DFT results

At the PET-OMAD-S (machine-learned potential) level, RbYS2 (R-3m) (-1% biaxial strain in the (11-20) plane) shows a lowest zone-center optical phonon frequency (negative if imaginary) of 79.29 1/cm.

At the PBE+D3(BJ) level, Li2Ga2Se3Te (P3m1) shows a ΔHf of -0.57 eV/atom.

Experimentally, unstrained WMoSe4 (alloy, P63/mmc) has a smallest direct gap of 1.6 eV (80 K, reflectance). According to DFT-PBE, WMoSe4 (Pmmn) (+0.5% biaxial strain in the (010) plane) has a theoretical minimum direct band gap of 1.101 eV.

When unstrained BaZr0.5Ti0.5O3 (alloy, Pm-3m) is measured, the band gap is 3.3 eV (diffuse reflectance). At the DFT-PBEsol level, ordered BaZr₀.₅Ti₀.₅O₃ (P4mm) (fixed Pb₂ZrTiO₆ cell) shows a theoretical Eg of 2.43 eV.

At the DFT-PBEsol level, Fe₃Co₂Mn (P-3m1) (fixed Fe₃Co₂Pt cell) shows an electronic DOS in a window of about ±0.2 eV centered on the Fermi energy of 0.899 states/eV per atom, a spin polarization ratio near the Fermi energy of 28.21 % and a largest on-site spin moment of 2.697 Bohr magnetons.

According to DFT-PBE, Ca₃Ni₇Si₄ (Pnnm) has a largest on-site spin moment of 0.000 Bohr magnetons.

According to MACE-MPA-0 (machine-learned potential), CaTiO₂S (P4/mmm) has a lowest zone-center optical phonon frequency (negative if imaginary) of -216.9 1/cm.

At the DFT-PBE level, Zr10Al3Sb3 (P-62m) (-1.2% biaxial strain in the (0001) plane) shows an electronic DOS in a window of about ±0.4 eV centered on the Fermi energy of 0.652 states/eV per atom, an energy relative to the unstrained structure of 5.428 meV/atom and an average in-plane stress (tensile positive) of -3.434 GPa.

At the DFT-PBEsol level, Zn₂Al₂O₅ (P6₃/mmc) (-3% biaxial (10-10) strain at constant perpendicular cell length) shows a mean nearest-neighbour distance of 1.870 angstrom, a shortest Zn–X distance (X in the first shell) of 1.901 angstrom and a longest Zn–neighbour distance in the first coordination sphere of 1.912 angstrom.

At the PBE+D3(BJ) level, VSnS₄ (P2/m) (+3% biaxial (100) strain at constant perpendicular cell length) shows a theoretical Eg of 0.00 eV.

At the MACE-MPA-0 (machine-learned potential) level, D022 NbAl₃ (I4/mmm) (biaxial ε∥ = +1.5%, (001) plane) shows an energy relative to the unstrained structure of 8.062 meV/atom and an average in-plane stress (tensile positive) of 5.392 GPa.

At the HSE06@PBE level, RuIn₃ (P4₂/mnm) (biaxial ε∥ = +2.4%, (001) plane) (remark: doubtful: the step to a band edge, which was taken from another method's bands, may not hold here) shows a theoretical Eg of 0.38 eV.